Simulation summary

Calculations on TiSi2O6 (C2/c) with DFT-HSE06 yield a calculated min. direct gap of 6.24 eV.

With DFT-HSE06, we obtain for rhombohedral In6ReO12 (R-3) a calculated min. direct gap of 1.31 eV.

With DFT-HSE06, we obtain for tetragonal Cs4OBr2 (I4/mmm) a calculated min. direct gap of 1.78 eV.

With DFT-HSE06, we obtain for orthorhombic SrGaH5 (Pnma) a calculated min. direct gap of 4.74 eV and a calculated band gap including spin-orbit coupling of 4.60 eV.

With DFT-HSE06, we obtain for monoclinic HfTeO5 (C2/c) a calculated min. direct gap of 4.07 eV.

Calculations on tetragonal ordered InSb0.75As0.25 (I-42m) with HSEsol yield a calculated min. direct gap of 0.32 eV, a calculated band gap including spin-orbit coupling of 0.09 eV, a theoretical density of 5.79 g/cm3 and an energy relative to the most stable decomposition products of 11 meV atom⁻¹.

With DFT-HSE06, we obtain for tetragonal lanthanum copper oxysulfide (P4/nmm) a calculated min. direct gap of 2.89 eV and a calculated band gap including spin-orbit coupling of 2.89 eV. When it is measured, the band gap is 3.14 eV (tetragonal layered LaCuOS-type, powder, optical absorption edge) and the band gap is 3.1 eV (ZrCuSiAs type, direct).

Calculations on fersmite (calcium metaniobate) with DFT-HSE06 yield a calculated min. direct gap of 5.42 eV and a calculated band gap including spin-orbit coupling of 5.33 eV.

Calculations on tetragonal PtSe (P42/m) with r2SCAN+rVV10 yield a calculated min. direct gap of 0.43 eV.

With DFT-HSE06, we obtain for RbTaCl6 (R-3) a calculated min. direct gap of 4.00 eV and a calculated band gap including spin-orbit coupling of 3.88 eV.

Calculations on aluminum arsenide with DFT-HSE06 yield a calculated min. direct gap of 2.87 eV. As measured, it has a smallest direct gap of 3.03 eV (zincblende, 300 K, excitonic gap, photoluminescence).

Calculations on orthorhombic La4CoO8 (Cmmm) with DFT-HSE06 yield a calculated min. direct gap of 2.70 eV, a theoretical density of 6.94 g/cm3 and an energy relative to the most stable decomposition products of 111 meV atom⁻¹.

With DFT-HSE06, we obtain for SnV4O12 (P2/c) a calculated min. direct gap of 4.05 eV, a theoretical density of 3.60 g/cm3 and an energy relative to the most stable decomposition products of 50 meV atom⁻¹.

Calculations on monoclinic ordered Hf0.5Zr0.5O2 (P21/c) with DFT-HSE06 yield a calculated min. direct gap of 5.42 eV, a theoretical density of 7.29 g/cm3 and an energy relative to the most stable decomposition products of 42 meV atom⁻¹.

Calculations on tetragonal Ca3SnTe4 (P4/mmm) with DFT-HSE06 yield a calculated min. direct gap of 0.98 eV.

Calculations on MgB9N (R-3m) with DFT-HSE06 yield a calculated min. direct gap of 2.43 eV.

With DFT-HSE06, we obtain for NiC6ON2H4Cl2 (P2/c) a calculated min. direct gap of 2.84 eV.

With DFT-HSE06, we obtain for monoclinic NaH8BC4O4 (C2/c) a calculated min. direct gap of 6.17 eV.

Calculations on LiBiGe3Te5 (R3m) with DFT-HSE06 yield a calculated min. direct gap of 1.31 eV.

Calculations on trigonal FeSiAsO6 (P-31c) with DFT-HSE06 yield a calculated min. direct gap of 3.54 eV, a theoretical density of 5.15 g/cm3 and an energy relative to the most stable decomposition products of 92 meV atom⁻¹.

Calculations on orthorhombic CdZn2O3 (Cmc21) with DFT-HSE06 yield a calculated min. direct gap of 1.87 eV.

With r2SCAN+U, we obtain for monoclinic Li3Fe2F7 (C2/c) a calculated min. direct gap of 3.44 eV.

With r2SCANh, we obtain for rhombohedral CaHfN2 (R-3m) a calculated min. direct gap of 2.30 eV, a calculated band gap including spin-orbit coupling of 1.41 eV, a theoretical density of 7.89 g/cm3 and an energy relative to the most stable decomposition products of -188 meV atom⁻¹.

Calculations on Ga3AlP4 (I-42m) with DFT-r2SCAN yield a calculated min. direct gap of 1.94 eV.

With DFT-HSE06, we obtain for rhombohedral gallium telluride (R-3m) a calculated min. direct gap of 1.02 eV. In experiments on GaTe (P63/mmc), the smallest direct gap is 1.45 eV (film, optical transmission).

Calculations on triclinic rubidium pyroselenite (P1) with DFT-HSE06 yield a calculated min. direct gap of 4.88 eV.

With DFT-HSE06, we obtain for tetragonal barium tetrafluorostannate a calculated min. direct gap of 4.52 eV.

With DFT-HSE06, we obtain for tetragonal Cs2SrTa2O7 (I4/mmm) a calculated min. direct gap of 4.18 eV.

With DFT-HSE06, we obtain for Ba5Ru2O9(O2) (C2/c) a calculated min. direct gap of 2.71 eV and a calculated band gap including spin-orbit coupling of 2.70 eV.

With PBE0, we obtain for kesterite Na2ZnSnS4 a calculated min. direct gap of 3.88 eV, a theoretical density of 2.98 g/cm3 and an energy relative to the most stable decomposition products of 5 meV atom⁻¹. Measurements on Na2ZnSnS4 (I-4) find a band gap of 3.1 eV (tetragonal).

Calculations on tetragonal Al2MoO6 (P42/mnm) with DFT-HSE06 yield a calculated min. direct gap of 2.21 eV and a calculated band gap including spin-orbit coupling of 2.21 eV.

With DFT-HSE06, we obtain for orthorhombic SrNb2O4 (Pbcm) a calculated min. direct gap of 2.22 eV and a calculated band gap including spin-orbit coupling of 1.89 eV.